crystal	space group	case	functional	result	expt.
cubic Cr$_{7}$CdO$_{12}$	Im$\bar{3}$, No. 204	-	PBE+U	unit cell dimension a 7.476 Å	-
monoclinic CrPtO$_{2}$	C2/m, No. 12	+1% (010) biaxial strain	DFT (PBEsol)	unit cell dimension a 4.882 Å; lattice constant b 2.877 Å; c-axis length 6.367 Å; mass per unit volume 10.68 g/cm^3; mean distance to the closest neighbouring atom 1.973 Å; shortest bond length from O to its first coordination sphere 1.958 Å	-
tetragonal TaZr$_{2}$NbO$_{8}$	P$\bar{4}$m2, No. 115	-	DFT (PBEsol)	unit cell dimension a 3.561 Å; c-axis length 10.10 Å; mass per unit volume 7.572 g/cm^3; mean distance to the closest neighbouring atom 2.061 Å; shortest bond length from Zr to its first coordination sphere 2.064 Å; distance from Zr to its farthest first-shell neighbor 2.367 Å	-
tetragonal Sr$_{2}$LuV$_{2}$O$_{7}$	I4mm, No. 107	-	PBE+U	unit cell dimension a 3.934 Å; c-axis length 19.84 Å	-
hexagonal Li$_{3}$Bi	P6$_{3}$/mmc, No. 194	-	DFT (PBEsol)	unit cell dimension a 4.743 Å; c-axis length 8.427 Å; mass per unit volume 4.649 g/cm^3; mean distance to the closest neighbouring atom 2.737 Å	Li3Bi (Fm-3m): density = 5.06 g/cm³
tetragonal Ru$_{4}$Pt$_{2}$NiAl$_{7}$	P4mm, No. 99	pressurized to 8 GPa	DFT (r2SCAN)	unit cell dimension a 2.984 Å; c-axis length 20.23 Å; mass per unit volume 9.605 g/cm^3; mean distance to the closest neighbouring atom 2.524 Å; shortest bond length from Ru to its first coordination sphere 2.498 Å; distance from Ru to its farthest first-shell neighbor 2.984 Å	-
monoclinic Ga$_{6}$SbBi$_{5}$	Cm, No. 8	-1.5% strain applied along the [010] axis	DFT (PBEsol)	unit cell dimension a 14.77 Å; lattice constant b 4.389 Å; c-axis length 12.66 Å; mass per unit volume 7.098 g/cm^3; mean distance to the closest neighbouring atom 2.703 Å; shortest bond length from Bi to its first coordination sphere 2.719 Å	-
tetragonal Ba$_{2}$TiSnO$_{6}$	P4/mmm, No. 123	-2% (110) biaxial strain	DFT (LDA)	unit cell dimension a 4.020 Å; c-axis length 7.871 Å; mass per unit volume 7.018 g/cm^3; mean distance to the closest neighbouring atom 2.129 Å; shortest bond length from Ti to its first coordination sphere 1.897 Å; distance from Ti to its farthest first-shell neighbor 2.010 Å	-
cubic perovskite PbTiO$_{3}$	-	pressurized to 7.5 GPa	DFT (PBE)	unit cell dimension a 3.916 Å; mass per unit volume 8.378 g/cm^3; mean distance to the closest neighbouring atom 2.120 Å; shortest bond length from Pb to its first coordination sphere 2.769 Å; distance from Pb to its farthest first-shell neighbor 2.769 Å; dilatation ΔV/V -3.906 %	PbTiO3 (P4mm) at ambient pressure: density = 7.72 g/cm³ (ceramic); PbTiO3 (cubic perovskite, Pm-3m) at ambient pressure: a = 3.961 Å
tetragonal ZrTiSe$_{4}$	P$\bar{4}$m2, No. 115	pressurized to 1.5 GPa	DFT (PBEsol)	unit cell dimension a 4.475 Å; c-axis length 6.463 Å; mass per unit volume 5.838 g/cm^3; mean distance to the closest neighbouring atom 2.603 Å; shortest bond length from Se to its first coordination sphere 2.571 Å; distance from Se to its farthest first-shell neighbor 3.357 Å	-
rhombohedral HfZr$_{4}$O$_{10}$	R$\bar{3}$m, No. 166	-	DFT (r2SCAN)	unit cell dimension a 3.594 Å; c-axis length 44.02 Å; mass per unit volume 7.114 g/cm^3; mean distance to the closest neighbouring atom 2.197 Å	-
monoclinic Pt$_{2}$Al$_{9}$	P2$_{1}$/c, No. 14	+1.5% (001) biaxial strain	DFT (PBEsol)	unit cell dimension a 6.478 Å; lattice constant b 6.459 Å; c-axis length 8.769 Å; mass per unit volume 5.764 g/cm^3; mean distance to the closest neighbouring atom 2.569 Å; shortest bond length from Al to its first coordination sphere 2.527 Å	-
KCdSb	P4/nmm	-1% biaxial strain in the (001) plane	DFT (PBEsol)	unit cell dimension a 4.728 Å; c-axis length 8.257 Å; mass per unit volume 4.917 g/cm^3; mean distance to the closest neighbouring atom 3.131 Å; shortest bond length from Sb to its first coordination sphere 2.941 Å; distance from Sb to its farthest first-shell neighbor 2.941 Å	unstrained KCdSb (tetragonal, P4/nmm): a = 4.778, c = 8.277 Å (powder XRD)
monoclinic La$_{4}$O$_{4}$SSe	P2/m, No. 10	+3.6% (001) biaxial strain	DFT (PBEsol)	unit cell dimension a 7.235 Å; lattice constant b 4.175 Å; c-axis length 6.766 Å; mass per unit volume 5.937 g/cm^3; mean distance to the closest neighbouring atom 2.522 Å; shortest bond length from Se to its first coordination sphere 3.070 Å	-
trigonal B$_{2}$NP	P3m1, No. 156	-	DFT (PBE)	unit cell dimension a 2.897 Å; c-axis length 4.871 Å; mass per unit volume 3.123 g/cm^3; mean distance to the closest neighbouring atom 1.699 Å	-
Hf2WMoN4	C2/m	at 4.5 GPa	DFT (r2SCAN)	unit cell dimension a 12.63 Å; lattice constant b 2.926 Å; c-axis length 5.070 Å; mass per unit volume 13.41 g/cm^3; mean distance to the closest neighbouring atom 2.207 Å; shortest bond length from Hf to its first coordination sphere 2.235 Å	-